Simulation summary

1. tetragonal TiPbO3 (space group P4mm), +1% biaxial strain in the (001) plane: PBE0 calculated E_gap 3.92 eV
2. stannite-type ZnCu2GeTe4, +3% uniaxial strain along [001]: PBEsol unit-cell edge length a 5.925 Å, c 12.21 Å, mass density 6.009 g cm⁻³, average nearest-neighbor distance ⟨dNN⟩ 2.564 Å, shortest Te nearest-neighbour distance 2.535 Å, distance from tellurium to the furthest atom in its first coordination sphere 2.653 Å [measured: unstrained ZnCu2GeTe4 (I-42m): a = 5.999 Å (reported as stannite, Cu/Zn disorder likely, X-ray diffraction); unstrained ZnCu2GeTe4 (stannite, I-42m): density 6.067 g/cm³ (300 K, X-ray)]
3. EuGe2-type BaSi2, -1.5% biaxial strain in the (0001) plane: PBE (remark: without LO-TO splitting) top zone-centre optical mode 415 cm⁻¹ [measured: BaSi2 (orthorhombic, Pnma): highest zone-centre phonon 486 cm⁻¹ (film, Raman microscopy)]
4. VZrSi2 (space group Pmc21): vdW-DF-cx mean density of states in a window of roughly ±0.2 eV centred on EF 0.669 states/eV per atom
5. Al2FeLa3O9 (space group P4/mmm): r2SCAN mean density of states in a window of roughly ±0.4 eV centred on EF 0.169 states/eV per atom, spin polarisation in the vicinity of the Fermi level -55.67 %
6. Co4B3 (space group C2/c): PBEsol cell volume per atom 8.0 Å³/atom
7. Sn4Ag2NiPd (space group P-3m1): SevenNet-l3i5 (machine-learned potential) ΔHf -0.19 eV atom⁻¹
8. PdRb2Br4 (space group P4/mmm), on the lattice of K2PdBr4: PBEsol average nearest-neighbor distance ⟨dNN⟩ 2.700 Å, mean Rb-site bond distance (CN = 8) 3.374 Å
9. InBPSb (space group Pmm2): r2SCAN+rVV10 (remark: doubtful) mean Fermi speed 6.723 10⁵ m/s
10. In2AlP2As (space group P3m1): r2SCAN Debye temperature from elastic constants 330.6 K
11. Al8Cu2PtAg (space group C222): PBEsol (remark: doubtful) mean density of states in a window of roughly ±0.4 eV centred on EF 0.342 states/eV per atom
12. Be4HgTe5 (space group I-4): PET-OMat-S (machine-learned potential) compression modulus 51 GPa
13. zinc-blende SiGe (space group F-43m), -0.75% biaxial strain in the (001) plane: Tersoff (force field) cell volume per atom 21.1 Å³/atom
14. ZnPb2SSe2 (space group Cm): LDA cell volume per atom 24.9 Å³/atom
15. GaSc5Y2N8 (space group P4/mmm), +2% biaxial strain in the (001) plane: r2SCAN cell volume per atom 12.4 Å³/atom
16. TiHfPb2O6 (space group P4mm): LDA+U calculated minimum vertical band gap 2.122 eV
17. Sn2TiZrS8 (space group C2/m), -1.2% biaxial strain in the (001) plane: PBEsol cell volume per atom 21.7 Å³/atom
18. MoW3Se6Te2 (space group P3m1), -1.5% biaxial strain in the (0001) plane: MACE-MPA-0+D3(BJ) (machine-learned potential) strain energy 5.325 meV per atom, average in-plane stress (σxx + σyy)/2 (tensile > 0) -2.732 GPa
19. ZrS2 (space group P42/nmc): LDA (VWN) calculated E_gap 0.66 eV [measured: ZrS2 (P-3m1): band gap 1.78 eV (single crystal, optical absorption)]
20. R8 Si (space group R-3): SCC-DFTB (tight binding) cell volume per atom 18.2 Å³/atom [measured: Si (Fd-3m): volume 20.02 Å³/atom (298 K, diffraction)]
21. Ni2YB2C (space group I4/mmm): PBE ρλ along the c-axis 12.41 10⁻¹⁶ Ω m²
22. Bi2TlRbO4 (space group C2), +1% uniaxial strain along [100]: PBE+D3(BJ) (remark: doubtful: the k-points may have missed a band edge, or a crossing of bands) electron effective mass 0.61 m_0
23. CdMgPI (space group P3m1), +0.5% biaxial strain in the (0001) plane: PET-OMAD-S+D3(BJ) (machine-learned potential) (remark: without LO-TO splitting) top zone-centre optical mode 399 cm⁻¹
24. MnCl2, 2D form: HSE03 (remark: not the ground state) conduction band minimum below the vacuum level 3.28 eV